r2SCAN gives In1 N3 Sc2 (Immm, No. 71) a shear modulus (Hill average) of 132.3 GPa, a Young's modulus (Hill average) of 325.8 GPa, a Poisson's ratio (Hill average) of 0.231, a longitudinal speed of sound in a polycrystal of 8.116 km/s and a transverse speed of sound in a polycrystal of 4.798 km/s. HSE06 predicts that Hf1 In2 Sn1 (I-4m2, No. 119) has a calculated band gap of 0.00 eV. HSE06 predicts that Ge1 Nb2 Si1 Ta2 (P4mm, No. 99) (lattice fixed to that of Ta2Zr2GeSi) has a density of states within about 0.2 eV of the Fermi level of 0.390 states/eV per atom. optB88-vdW gives Cs1 Po4 Rb2 Ta1 (I-42m, No. 121) a formation energy of -0.65 eV/atom. LDA gives ScIn3BN5 (R3m) a calculated smallest direct gap of 0.392 eV. PBEsol gives Cu6 Mo1 S4 Se4 Sn1 (Imm2, No. 44) a volume of 20.5 Å³/atom. HSE06 gives Sc3AlN4 (Pm-3m) a lattice constant a of 4.411 Å, a density of 4.217 g/cm³, a mean distance to the nearest neighbour of 2.205 Å, a shortest distance from Al to its first shell of neighbours of 2.205 Å and a longest distance from Al to its first shell of neighbours of 2.205 Å. PBEsol predicts that AgPdGa (P-6m2) has an elastic Debye temperature of 274.5 K. v2-sregTM gives Cl2 Fe2 O1 S2 Sr2 (I4/mmm, No. 139) (under uniaxial strain of -2% in the [001] direction) a density of states within about 0.2 eV of the Fermi level of 0.476 states/eV per atom, a spin polarisation near the Fermi level of -14.70 % and a largest spin moment on one atom of 3.462 μB. M06-2X gives F6 N1 O2 Os1 (Cmmm, No. 65) (under 6 GPa) (remark: doubtful: differences from other cells or methods may come from unequal k-meshes, smearings or other settings) a largest spin moment on one atom of 2.564 μB. When MgO (Fm-3m) is measured, the volume is 9.34 Å³/atom (296 K, diffraction). LDA predicts that NiAs-type magnesia (P63/mmc, No. 194) has a volume of 9.1 Å³/atom. r2SCAN predicts that Ti3MoC2As2 (P3m1) (remark: doubtful) has a resistivity from phonons at 300 K (in the basal plane) of 46.82 μΩ cm, a resistivity from phonons at 300 K (along c) of 44.60 μΩ cm, an electron-phonon coupling constant λ of 0.164 and an electrons' mean free path at 300 K of 10.20 nm. r2SCAN+rVV10 gives Hf2 Ru6 Sc3 Zr1 (Immm, No. 71) a volume of 16.4 Å³/atom. PBEsol gives O6 Sc2 Sr1 Zr1 (P-3m1, No. 164) (remark: without LO-TO splitting) a highest zone-center phonon frequency of 795 cm-1. WC predicts that gamma titanium aluminide (+3.6% [001]/[110] shear strain) has a lowest optical phonon at the zone centre (negative if imaginary) of 259.7 cm⁻¹. LDA predicts that InB3As4 (P-4m2) has a density of states within about 0.2 eV of the Fermi level of 0.070 states/eV per atom. r2SCAN predicts that CsO (cesium peroxide) (Cmce, No. 64) (under uniaxial strain of +1.5% in the [010] direction) has a longest distance from O to its first shell of neighbours of 1.495 Å and a mean transverse strain of -0.402 %. r2SCAN gives Bi1 In1 O4 (Cmmm, No. 65) a volume of 13.4 Å³/atom. r2SCAN predicts that Rb1 Sc1 Te2 (R-3m, No. 166) has a hole mass (harmonic mean over directions) of 0.321 m_e. PBEsol gives Pb1 Si1 (Ibam, No. 72) (lattice fixed to that of SiSn) (remark: doubtful) a density of states within about 0.2 eV of the Fermi level of 0.537 states/eV per atom. Experimentally, SrV2O6 (Pnma) has a volume of 12.49 Å³/atom (diffraction). PET-OMat-S (machine-learned potential) predicts that SrV2O6 (strontium metavanadate) (C2/m, No. 12) has a volume of 17.2 Å³/atom. r2SCAN gives Ga2 S3 Se1 Zn1 (Cm, No. 8) a volume of 21.6 Å³/atom. In the lab, ZnP2 (P41212) shows a volume of 19.99 Å³/atom (diffraction). r2SCAN predicts that ZnP2 (zinc diphosphide) (Pna21, No. 33) has a volume of 19.7 Å³/atom. r2SCAN gives 3C-SiC (F-43m) (+1% biaxial strain in the (110) plane) an energy relative to the unstrained cell of 3.727 meV/atom and a mean in-plane stress, positive in tension of 5.686 GPa.